Computed values

Formula & Symmetry & System & Method & Remark & Net magnetic moment [μB per atom] & lab value \\
\hline
FeIr3 & Pm-3m & - & HSE03 & - & 1.02 & - \\
Ge2 Ir2 U1 & #139 & +2% equibiaxial strain in (001) & PBEsol & not the ground state & 0.45 & - \\
CuZrF6 & R-3 & - & AM05 & - & 0.12 & - \\
Co5NiO8 & R3m & - & PBE+U & - & 0.07 & - \\
Fe1 Ga1 U1 & #189 & +1.6% [0001] uniaxial strain & PBEsol & - & 0.19 & - \\
HfFe4Zr & F-43m & -1% uniaxial strain along [001] & r2SCAN+rVV10 & - & 1.20 & - \\
Co4 Ge2 Ni1 & #166 & +0.75% equibiaxial strain in (0001) & HSE06 & - & 0.92 & - \\
Fe2AgGa3 & P4/mmm & on the lattice of Fe2AgAl3 & optPBE-vdW & - & 0.12 & - \\
Ir2 Np1 & #166 & - & LDA & - & 0.00 & - \\
Cd1 Mn1 Pd1 Ti1 & #47 & +0.75% equibiaxial strain in (010) & MS0 & doubtful & 0.40 & - \\
B2 Mn5 & #15 & - & PBEsol & - & 0.25 & - \\
As2 Li1 O6 Os1 & #146 & - & AM05 & doubtful: the smearing may have much effect on the result & 0.29 & - \\
α-nickel molybdate & - & (100) in-plane biaxial strain of +2.4%, no out-of-plane cell relaxation & PBEsol & - & 0.33 & - \\
Mn1 Sb2 Ti1 & #164 & - & AM05 & - & 0.97 & - \\
MgZnV2O6 & Amm2 & spins up-up-down & r²SCAN & - & 0.07 & - \\
Pd4Ni5 & I4/m & - & r²SCAN & - & 0.61 & - \\
Co1 La4 N4 Pd1 & #65 & - & HSE03 & - & 0.19 & - \\
Ag1 Co4 Ru5 & #123 & -2% [100] uniaxial strain & PBEsol & doubtful & 0.36 & - \\
MnAg2 & C2/m & - & mBEEF & - & 0.00 & - \\
Co1 I3 In1 & #12 & constrained to the InMnI₃ lattice & r2SCAN+rVV10 & - & 0.60 & - \\
Ni1 Pt1 & #10 & - & HSE06 & - & 0.68 & Ni0.5Pt0.5 (alloy, Fm-3m): saturation moment per atom = 0.22 μB (average moment per atom) \\
Fe2 Mn5 Ni7 & #123 & +3.6% equibiaxial strain in (001) & r²SCAN & - & 2.25 & - \\
Co5 Ir1 Mo2 & #38 & under +1.5% shear between [010] and [100] & PBEsol & - & 0.19 & - \\
Al3 Fe1 Mn2 & #123 & +2% equibiaxial strain in (001) & SOGGA & - & 0.00 & - \\